Computed values

Task: estimate the DFT (r2SCAN) result for Sr2Pd3ZnAl4 (space group P-4m2).
Answer: density of electronic states g(E) within roughly 0.4 eV on either side of the Fermi level 0.517 states/eV per atom

Task: estimate the DFT-LDA result for NbIr8 (space group I4/mmm).
Answer: density of electronic states g(E) within roughly 0.4 eV on either side of the Fermi level 0.916 states/eV per atom

Q: What does DFT-LDA give for LaYBi intermetallic (space group No. 139)?
A: The density of electronic states g(E) within roughly 0.4 eV on either side of the Fermi level is 0.987 states/eV per atom.

Task: estimate the hybrid DFT (HSE06) result for La_{i}^{×} in Mg2LaZn4 intermetallic (space group No. 139) (calculated in a cell of 28 atoms).
Answer: density of electronic states g(E) within roughly 0.4 eV on either side of the Fermi level 0.386 states/eV per atom

Q: What does HISS give for W_{Mn} in L21 MnCo2Si (1 in every 8 substituted)?
A: The density of electronic states g(E) within roughly 0.4 eV on either side of the Fermi level is 0.212 states/eV per atom, the spin polarisation in the vicinity of the Fermi level is 30.56 %, the cell spin magnetic moment is 39 Bohr magnetons and the max. atomic spin moment ms is 3.700 Bohr magnetons.

Task: estimate the DFT-LDA result for Ti7Cr6 (space group R-3m).
Answer: density of electronic states g(E) within roughly 0.4 eV on either side of the Fermi level 1.223 states/eV per atom

Q: What does DFT (PBEsol) give for a neutral Fe-on-Co antisite (next to 12 Co) in FeCo7 (space group Fm-3m) (32-atom cell)?
A: The density of electronic states g(E) within roughly 0.4 eV on either side of the Fermi level is 1.140 states/eV per atom, the spin polarisation in the vicinity of the Fermi level is -45.11 %, the cell spin magnetic moment is 56.28 Bohr magnetons and the max. atomic spin moment ms is 2.612 Bohr magnetons.

Task: estimate the DFT (r2SCAN) result for TaVSi2AsP (space group P4mm).
Answer: density of electronic states g(E) within roughly 0.4 eV on either side of the Fermi level 0.238 states/eV per atom and energy of mixing ΔE_mix (reference states: TaVSi2As2 and TaVSi2P2, both in space group P4mm) 28.16 meV/atom

Task: estimate the HSE12 result for H_{i}^{×} in yttrium tantalum niobium silicide (Y2TaNbSi2) (space group No. 115) (calculated in a cell of 24 atoms).
Answer: density of electronic states g(E) within roughly 0.4 eV on either side of the Fermi level 0.510 states/eV per atom

Task: estimate the hybrid DFT (HSE06) result for F substituting for N (site 2 of 2) in Al8C3N4 (space group R-3m) (1 in 12).
Answer: density of electronic states g(E) within roughly 0.4 eV on either side of the Fermi level 0.057 states/eV per atom

Task: estimate the N12 result for HfTiMn4 intermetallic (space group No. 216).
Answer: density of electronic states g(E) within roughly 0.4 eV on either side of the Fermi level 1.234 states/eV per atom, spin polarisation in the vicinity of the Fermi level 21.40 % and max. atomic spin moment ms 0.843 Bohr magnetons

Task: estimate the DFT (r2SCAN) result for RhCo3 (space group P63/mmc).
Answer: density of electronic states g(E) within roughly 0.4 eV on either side of the Fermi level 0.795 states/eV per atom, spin polarisation in the vicinity of the Fermi level -62.68 % and max. atomic spin moment ms 1.922 Bohr magnetons

Task: estimate the MS2 result for LaAg3Al2 intermetallic (space group No. 191).
Answer: density of electronic states g(E) within roughly 0.4 eV on either side of the Fermi level 0.569 states/eV per atom

Q: What does optB88-vdW give for Bi substituting for Se in Nb2Pt3S8Se2 (space group P-3m1) (1 in 6)?
A: The density of electronic states g(E) within roughly 0.4 eV on either side of the Fermi level is 0.354 states/eV per atom.

Task: estimate the revTPSS result for Mg2Ni3As (space group R-3m).
Answer: density of electronic states g(E) within roughly 0.4 eV on either side of the Fermi level 0.493 states/eV per atom

Q: What does DFT (PBEsol) give for CuPS (space group No. 62)?
A: The density of electronic states g(E) within roughly 0.4 eV on either side of the Fermi level is 0.122 states/eV per atom.

Task: estimate the AM05 result for Heusler TiCo2Al (space group No. 225).
Answer: density of electronic states g(E) within roughly 0.4 eV on either side of the Fermi level 0.704 states/eV per atom, spin polarisation in the vicinity of the Fermi level 19.20 % and max. atomic spin moment ms 0.398 Bohr magnetons
In experiments on it, the ordered moment is 0.35 μB (for Co).

Q: What does DFT-LDA give for iron rhodium selenide (FeRhSe2) (space group No. 115)?
A: The density of electronic states g(E) within roughly 0.4 eV on either side of the Fermi level is 0.672 states/eV per atom.

Q: What does DFT (r2SCAN) give for S_{N} (next to 6 Ti) in Ti5Hf2C2N5 (space group No. 2) (1 in every 10 substituted)?
A: The density of electronic states g(E) within roughly 0.4 eV on either side of the Fermi level is 0.333 states/eV per atom.

Task: estimate the DFT (r2SCAN) result for tungsten titanium vanadium silicide (W2Ti3V3Si8) (space group No. 25).
Answer: density of electronic states g(E) within roughly 0.4 eV on either side of the Fermi level 0.533 states/eV per atom

Task: estimate the vdW-DF-C09 result for Ti_{Au} in NbAu2 intermetallic (space group No. 191) (1 in every 18 substituted).
Answer: density of electronic states g(E) within roughly 0.4 eV on either side of the Fermi level 0.609 states/eV per atom and max. atomic spin moment ms 0.000 Bohr magnetons

Task: estimate the DFT (PBEsol) result for V_{S}^{×} (site 5 of 8) in a sheet of hafnium niobium tin sulfide (HfNbSn2S8) (calculated in a cell of 36 atoms).
Answer: density of electronic states g(E) within roughly 0.4 eV on either side of the Fermi level 0.253 states/eV per atom

Q: What does hybrid DFT (HSE06) give for sodium gold germanide (NaAuGe) (space group No. 44)?
A: The density of electronic states g(E) within roughly 0.4 eV on either side of the Fermi level is 0.239 states/eV per atom.

Q: What does DFT (r2SCAN) give for As_{P} in Ag2PO4 (space group No. 70) (1 in every 6 substituted)?
A: The density of electronic states g(E) within roughly 0.4 eV on either side of the Fermi level is 0.377 states/eV per atom.

Task: estimate the hybrid DFT (HSE06) result for V_{Pd}^{×} (site 3 of 5) in ScPd14Au intermetallic (space group No. 123) (calculated in a cell of 32 atoms).
Answer: density of electronic states g(E) within roughly 0.4 eV on either side of the Fermi level 0.905 states/eV per atom

Task: estimate the WC result for Ga_{Zn} in barium lanthanum zinc silicide (BaLaZn2Si2) (space group No. 164) (1 in every 8 substituted).
Answer: density of electronic states g(E) within roughly 0.4 eV on either side of the Fermi level 0.502 states/eV per atom

Task: estimate the hybrid DFT (HSE06) result for Cu2Sn2As2PSb (space group P1).
Answer: density of electronic states g(E) within roughly 0.4 eV on either side of the Fermi level 0.356 states/eV per atom

Task: estimate the DFT (PBEsol) result for V_{Ni}^{×} in RuPtNiAl3 intermetallic (space group No. 99) (calculated in a cell of 24 atoms).
Answer: density of electronic states g(E) within roughly 0.4 eV on either side of the Fermi level 0.343 states/eV per atom

Task: estimate the hybrid DFT (HSE06) result for In_{Al} (8-fold site) in TiIr2RhAl4 intermetallic (space group No. 166) (1 in every 16 substituted) (remark: not the ground state; doubtful: the cells may be in different spin or electronic states, so their differences needn't come from the stated change).
Answer: density of electronic states g(E) within roughly 0.4 eV on either side of the Fermi level 0.195 states/eV per atom, spin polarisation in the vicinity of the Fermi level 32.84 %, cell spin magnetic moment 7.424 Bohr magnetons and max. atomic spin moment ms 1.342 Bohr magnetons

Task: estimate the hybrid DFT (HSE06) result for Cu_{Au}^{×} (next to 3 Au) in La2Au3Cu intermetallic (space group No. 25) (calculated in a cell of 24 atoms).
Answer: density of electronic states g(E) within roughly 0.4 eV on either side of the Fermi level 0.568 states/eV per atom

Task: estimate the r2SCAN+SOC result for Ti3C2Si (space group No. 194).
Answer: density of electronic states g(E) within roughly 0.4 eV on either side of the Fermi level 0.296 states/eV per atom

Q: What does vdW-DF-cx give for Nb_{Ti} (next to 3 C) in Ti5Al2C2N (space group No. 166) (1 in every 20 substituted)?
A: The density of electronic states g(E) within roughly 0.4 eV on either side of the Fermi level is 0.385 states/eV per atom.